How well do first-principles methods describe cubic KTaO3?

Thermal expansion at 300 K: calculated: DFT-PBEsol 6.35 10⁻⁶/K; PET-OMAD-S (machine-learned potential) 6.814 10⁻⁶/K | expt.: 6.7 10⁻⁶/K (cubic perovskite, single crystal); 6.8 10⁻⁶/K (single crystal)
C11: calculated: HSE06+D3 497 GPa; DFT-PBEsol 455.6 GPa; DFT-r2SCAN 462.1 GPa; B3LYP 436 GPa; DFT (LDA) 491.1 GPa; vdW-DF3-opt2 447 GPa; SevenNet-l3i5 (machine-learned potential) 409.2 GPa; DFT-HSE06 466.2 GPa; revPBE+D3 430 GPa; MS2 463 GPa; HSEsol 494 GPa; PBE0 468 GPa; DFT-PBE 415 GPa; r2SCAN+D4 468 GPa | expt.: 393.6 GPa; 431 GPa (cubic, single crystal, 298 K)
Bulk modulus: calculated: revPBE 178 GPa; HSEsol 223 GPa; RPBE 175 GPa; BLYP 176.8 GPa; DFT (LDA) 218.4 GPa; DFT-PBEsol 203.7 GPa; MACE-MPA-0 (machine-learned potential) 174.7 GPa; rVV10 190 GPa; PBE0 213 GPa; optB86b-vdW 199 GPa; HSE06+D3 222 GPa; r2SCANh 216 GPa; DFT-PBE 188 GPa; DFT-r2SCAN 209 GPa | expt.: 230 GPa; 235 GPa (cubic perovskite, adiabatic)
Grüneisen parameter at 300 K: calculated: DFT-PBEsol 1.478; PET-OMAD-S (machine-learned potential) 1.482 | expt.: 1.3 (perovskite, single crystal, 298 K); 1.4 (cubic perovskite, 298 K)
Lattice constant a: calculated: PBE0 3.986 Å; DFT-PBEsol 3.99 Å; revPBE+D3 4.007 Å; vdW-DF2 4.074 Å; BLYP 4.057 Å; rVV10 4.036 Å; DFT-r2SCAN 3.99 Å; r2SCAN0 3.968 Å; DFT-HSE06 3.986 Å; DFT (LDA) 3.952 Å; PBE+D3 4.004 Å; rev-vdW-DF2 4.004 Å; DFT-PBE 4.029 Å; revTPSS 4.003 Å | expt.: 3.989 Å (perovskite); 3.99 Å (cubic perovskite)
C12: calculated: PBE+D3 74.6 GPa; r2SCAN+rVV10 83.6 GPa; revPBE 72 GPa; r2SCAN+D3 82.8 GPa; DFT-PBEsol 77.7 GPa; RPBE 71.3 GPa; MACE-MPA-0 (machine-learned potential) 74.67 GPa; LAK 86.5 GPa; PBE0 85.4 GPa; DFT-HSE06 85.14 GPa; PET-MAD-S 1.6 (machine-learned potential) 75.38 GPa; DFT (LDA) 82.11 GPa; DFT-PBE 72.05 GPa; DFT-r2SCAN 82.9 GPa | expt.: 103 GPa (cubic, single crystal, 298 K); 102.7 GPa (cubic perovskite, single crystal, Brillouin scattering)
Density: calculated: HSE06+D3 7.17 g/cm³; DFT (LDA) 7.156 g/cm³; DFT-PBEsol 7.006 g/cm³; HSEsol 7.16 g/cm³; r2SCAN+rVV10 7.05 g/cm³; DFT-r2SCAN 7.01 g/cm³; DFT-PBE 6.808 g/cm³; r2SCANh 7.06 g/cm³; DFT-HSE06 7.03 g/cm³ | expt.: 7.022 g/cm³ (cubic perovskite, calculated from crystal structure); 7.012 g/cm³ (cubic perovskite); 7.013 g/cm³ (perovskite type, X-ray cell volume); 6.97 g/cm³ (perovskite)
Debye temperature: calculated: r2SCANh 630 K; HSE06+D3 635 K; DFT-PBE 590 K; DFT (LDA) 622.1 K; rVV10 588 K; PET-OMAD-S+D3(BJ) (machine-learned potential) 594.8 K; PBE0 625 K; DFT-r2SCAN 621 K; DFT-PBEsol 606.5 K; r2SCAN+rVV10 620 K; r2SCAN+D3 620 K; revPBE+D3 596 K; DFT-HSE06 625 K; vdW-DF-cx 602 K | expt.: 311 K (single crystal)
Formation energy: calculated: r2SCANh -2.934 eV/atom; PW91 -2.884 eV/atom; r2SCAN+D3 -2.968 eV/atom; SevenNet-l3i5+D3(BJ) (machine-learned potential) -2.742 eV/atom; DFT (LDA) -3.169 eV/atom; r2SCAN, corrected for spin-orbit coupling -2.924 eV/atom; DFT-r2SCAN -2.928 eV/atom; MS2 -2.715 eV/atom; vdW-DF-cx -2.797 eV/atom; PBE0 -2.761 eV/atom; DFT-PBEsol -2.754 eV/atom; DFT-HSE06 -2.739 eV/atom; DFT-PBE -2.657 eV/atom; revTPSS -2.66 eV/atom | expt.: -1408 kJ/mol, or -2.919 eV/atom (formation enthalpy, perovskite, powder, calorimetry)
Poisson's ratio: calculated: PET-OMat-S (machine-learned potential) 0.231; DFT (LDA) 0.242; DFT-PBEsol 0.239; LAK 0.235; PBE0 0.235; r2SCAN+rVV10 0.235; r2SCAN0 0.235; SevenNet-l3i5 (machine-learned potential) 0.245; DFT-HSE06 0.234; r2SCAN+D3 0.234; DFT-PBE 0.23; revTPSS 0.235; revPBE 0.227; DFT-r2SCAN 0.234 | expt.: 0.27